crystal, symmetry, case, method, remark, ionisation energy [eV], measured
3R-MoS₂, R3m, "freestanding sheet, layer count 4", DFT (PBEsol), doubtful, 5.13, "MoS2 (2H monolayer, P63/mmc): ionisation energy = 6.02 eV (monolayer, UPS)"